Formula, Symmetry, System, Theory, Remark, Result, observed
monoclinic silver(I) carbonate, -, -, Hartree-Fock, -, calculated smallest direct gap 11.00 eV, -
CdHg3Sb4As4, R3m, -, DFT (PBEsol), -, density 8.307 g/cm³; mean distance to the nearest neighbour 2.809 Å; lattice constant a 7.752 Å; lattice constant c 17.30 Å; mean distance from Hg to its 6 nearest neighbours 3.066 Å; mean distance from Cd to its 6 nearest neighbours 3.049 Å, -
hexagonal ordered Si₀.₅Ge₀.₅, #194, -, DFT (PBEsol), -, volume 17.6 Å³ per atom, -
trigonal Pb₃Zr₂HfO₉, #156, -, mBEEF, doubtful: it includes the strain energy of another functional's geometry, formation energy -2.72 eV per atom, -
YScO4, Cm, -, DFT (r2SCAN), -, volume 11.7 Å³ per atom, -
tetragonal ordered MgS₀.₂Te₀.₈, #119, -, r2SCAN50, -, calculated smallest direct gap 5.326 eV, -
4H-tin(IV) sulfide, -, +1.8% shear deformation between [0001] and [11̄00], GW (G0W0 from r2SCAN), -, calculated band gap 2.51 eV, "unstrained SnS2 (4-layer polytype, P63mc): band gap 2.22 eV (optical absorption)"
tetragonal AgGa₃, #123, -, DFT (r2SCAN), -, "Drude plasma energy (mean over directions) 9.572 eV; Drude plasma energy (in the basal plane) 10.45 eV; Drude plasma energy (along c) 7.515 eV; resistivity times mean free path, ρλ (mean over directions) 7.736 10⁻¹⁶ Ω m²; resistivity times mean free path, ρλ (in the basal plane) 6.588 10⁻¹⁶ Ω m²; resistivity times mean free path, ρλ (along c) 11.88 10⁻¹⁶ Ω m²", -